Simulation summary

Q: What does HSE06 give for Mg3Be2Se2Te3 [No. 160] ((0001) biaxial strain, ε = -1%)?
A: The cell volume per atom is 25.8 A^3/atom.

Task: estimate the PBEsol result for Al3Ni3Co2 [No. 38] (under 7.5 GPa).
Answer: cell volume per atom 10.8 A^3/atom

Task: estimate the HSE06 result for Bi2Ca4O [No. 139].
Answer: calculated E_gap 1.51 eV

Task: estimate the PBEsol result for Sc3CAs [No. 63].
Answer: D(E) averaged from about 0.2 eV below to about 0.2 eV above E_F 0.848 states/eV per atom

Task: estimate the PBEsol result for Al5Ni3Pt2 [No. 12] ((001) biaxial strain, ε = +3%).
Answer: cell volume per atom 13.3 A^3/atom

Task: estimate the LDA result for Al2InB5N8 [No. 156].
Answer: calculated E_gap 0.00 eV

Task: estimate the HSE06+D3(BJ) result for C12H8AuN5O3 [No. 5] ((001) biaxial strain, ε = -0.75%).
Answer: calculated E_gap 2.40 eV

Task: estimate the HSE06@PBE result for HfLaNO2 [No. 51] (under 7.5 GPa).
Answer: calculated direct band gap 2.513 eV
Experimentally, HfLaNO2 (Pnma) at ambient pressure has a band gap of 3.35 eV.